DFT results

| Crystal | Symmetry | System | Theory | Remark | Result | experimental value |
|---|---|---|---|---|---|---|
| Lu2Sc5Cr3N10 | C2 | - | HSE06+D3 | - | volume 10.6 Å³/atom | - |
| La2IBr2 | C2/m | - | r2SCAN+rVV10 | - | formation energy from the elements -1.70 eV/atom | - |
| LaTiO3 | R-3c | - | DFT (r2SCAN) | - | current spin polarisation (positive for majority spin) 100 % | - |
| MoBr6Cl2 | P21/m | - | DFT (r2SCAN) | - | mass density 3.65 g/cc; signed distance to the hull of all other phases (positive above) 46 meV atom⁻¹; crystal binding energy relative to isolated atoms 2.27 eV/atom | - |
| Cs2LiCr3F10 | P-1 | - | r2SCAN+U | the magnetic order is undecided | net magnetization 0.69 μB per atom | - |
| NbI3 | Pmmn | - | r2SCAN+rVV10 | - | formation energy from the elements -0.61 eV/atom | - |
| BaTiS3 | Cc | - | r2SCAN+rVV10 | - | volume 22.9 Å³/atom | BaTiS3 (P63/mmc): volume 22.92 Å³/atom (diffraction) |
| Ti3Pt3Sn2Si | P3m1 | - | DFT (r2SCAN) | - | volume 18.8 Å³/atom | - |
| NaNi2O4 | P2/m | - | r2SCAN+U | - | formation energy from the elements -1.02 eV/atom | - |
| MgNbI6 | F222 | - | r2SCAN+rVV10 | - | mass density 5.01 g/cc; crystal binding energy relative to isolated atoms 2.93 eV/atom; DOS(E_F) 0.139 per eV per atom | - |
| double perovskite La2MgZrO6 | - | - | DFT (PBE) | - | net magnetization 0.00 μB per atom | - |
| Mo5B3 | I4/mcm | - | DFT (PBE) | - | volume 11.8 Å³/atom | - |
| NaAgSe | Fddd | no spin | r2SCAN+rVV10 | - | volume 25.6 Å³/atom | - |
| TiTaC2 | P63/mmc | - | DFT (r2SCAN) | - | volume 10.6 Å³/atom | - |
| RbMgAs | P63/mmc | - | r2SCAN+rVV10 | - | net magnetization 0.00 μB per atom | - |
| TaNbMoB6 | P-6m2 | - | DFT (r2SCAN) | - | formation energy from the elements -0.58 eV/atom | - |
| LiAlS2 | R-3m | - | DFT (r2SCAN) | - | G 49.1 GPa; Young's modulus E 118 GPa | - |
| Ca | Im-3m | - | DFT (PBE) | - | formation energy from the elements 0.02 eV/atom | - |
| Ba5Fe2Po2O6 | I4/mmm | - | DFT (r2SCAN) | - | mass density 6.77 g/cc; crystal binding energy relative to isolated atoms 4.97 eV/atom; DOS(E_F) 0.09 per eV per atom | - |
| Ba4Zr3TiO12 | P4/mmm | - | hybrid DFT (HSE06) | - | net magnetization 0.00 μB per atom | - |
| Cr2OCl4 | C2/m | - | the learned potential PET-OMATPES, at its own relaxed structure and not DFT's | - | MLIP equilibrium volume V_0 20.67 Å³/atom; formation energy ΔE_f predicted by a machine-learned interatomic potential (MLIP) for its own relaxed structure -1.592 eV/atom; distance to the convex hull for the structure optimised solely with a machine-learnt potential 191 meV atom⁻¹ | - |
| GaVF6 | R-3 | - | r2SCAN+rVV10 | the magnetic order is undecided | maximum local moment m_max 1.54 Bohr magnetons; μ_0M 0.25 T; energy gain of the FM state over the most stable alternative spin configuration 0.0 meV per magnetic atom | - |
| BaSiF6 | R-3 | - | DFT (r2SCAN) | - | formation energy from the elements -3.84 eV/atom | BaSiF6 (R-3m): formation enthalpy -677.42 kcal/mol |
| Tl2ThCl6 | P-3m1 | - | DFT (PBE) | - | net magnetization 0.00 μB per atom | - |